[DFT (PBEsol)] Lu2AgP2O [C2/m]: bulk modulus K = 103 GPa
[hybrid DFT (HSE06)] CdCuOS [P4/nmm], biaxially strained by +0.75% in the (100) plane (remark: without LO-TO splitting): highest-frequency Γ mode without LO–TO splitting = 627 cm-1
[DFT-LDA] Pb3Hg2Se5 (lead mercury selenide) [R3m]: heat of formation = -0.20 eV/atom
[PET-OMAD-S (machine-learned potential)] Cu2HgGeSe2Te2 [Fmm2], +0.8% biaxial strain in the (010) plane: V/N = 25.6 A^3/atom
[DFT (PBEsol)] scheelite-type HfGeO4, biaxially strained by +2.4% in the (001) plane: V/N = 10.6 A^3/atom; vs observed: unstrained HfGeO4 (I41/a): volume 10.34 Å³/atom (diffraction)
[DFT (PBEsol)] MgTiF6 (magnesium titanium fluoride) [Fm-3m] (remark: doubtful): electron band mass = 5.68 m₀
[DFT (PBEsol)] intermetallic Ca2GaAl [Cmcm]: heat of formation = -0.37 eV/atom
[hybrid DFT (HSE06)] W2TaAl3 [Cmmm]: DOS within ~0.2 eV of E_F = 0.427 states/eV per atom, arithmetic mean of the Voigt and Reuss shear moduli = 84.71 GPa, Hill Young's modulus E_H = 222.0 GPa, Voigt-Reuss-Hill Poisson ratio ν_VRH = 0.310, aggregate compressional wave velocity V_P = 5.252 km s⁻¹, S-wave velocity of the polycrystalline material = 2.753 km s⁻¹
[MACE-MPA-0 (machine-learned potential)] wurtzite InP [P63mc], -2.4% uniaxial strain parallel to [11-20]: V/N = 26.4 A^3/atom; vs observed: unstrained InP (F-43m): volume 25.03 Å³/atom (diffraction)
[PBEsol+D3(BJ)] In4Al2PSb5 [P3m1]: V/N = 30.2 A^3/atom
[rVV10] ZrPtSe2Te2 [C2/m]: DOS within ~0.4 eV of E_F = 0.280 states/eV per atom, Γ-point frequency of the computational cell's topmost phonon branch = 219.0 cm-1
[HLE16] intermetallic LiCaBi [P63mc]: hole effective mass (harmonic mean over directions) = 0.714 m₀
[SOGGA11] intermetallic SrScZn4 [Pmmm]: theoretical E_g = 0.00 eV
[HISS] V2Ru3 [I4/mmm]: lowest optical-branch frequency at the BZ center (negative for an imaginary mode) = 107.9 cm-1
[DD-RSH-CAM] HfPt2S2Se4 [Cm]: theoretical E_g = 1.20 eV
[WC] intermetallic Rh3Mg2In [P-3m1] (remark: doubtful: it includes the strain energy of another functional's geometry): enthalpy of mixing ΔH_mix from the Pm-3m end members RhIn and RhMg = -80.55 meV per atom
[DFT (r2SCAN)] intermetallic LiTiRuBi [F-43m]: theoretical minimum direct band gap = 1.283 eV
[DFT (PBEsol)] CaMgHfZrN4 [P2/m]: heat of formation = -1.56 eV/atom
[PET-MAD-S 1.6 (machine-learned potential)] Ag4AuSn [C2], -1.2% uniaxial strain along [001] (remark: without LO-TO splitting): highest-frequency Γ mode without LO–TO splitting = 156 cm-1
[PBE0] Li2O (lithium oxide) [Pnma], biaxially strained by -1.2% in the (001) plane: theoretical minimum direct band gap = 8.387 eV
[MACE-MPA-0 (machine-learned potential)] rock salt ZrN [Fm-3m], +2.25% shear deformation between [001] and [110]: lowest optical-branch frequency at the BZ center (negative for an imaginary mode) = 411.1 cm-1
[AM05] Al4PAs2Sb [P-42m], -1.2% uniaxial strain parallel to [110]: theoretical minimum direct band gap = 0.556 eV
[SCAN] TiMnRhSi (titanium manganese rhodium silicide) [F-43m]: hole effective mass (harmonic mean over directions) = 0.447 m₀
[DFT (PBEsol)] RuNiGe2 (ruthenium nickel germanide) [P4/mmm]: elastic tensor component C13 = 157.0 GPa, elastic tensor component C33 = 265.3 GPa, elastic tensor component C44 = 39.34 GPa, direction-averaged Drude plasma frequency = 5.335 eV, ω_p (basal plane) = 5.693 eV, ħω_p,c = 4.538 eV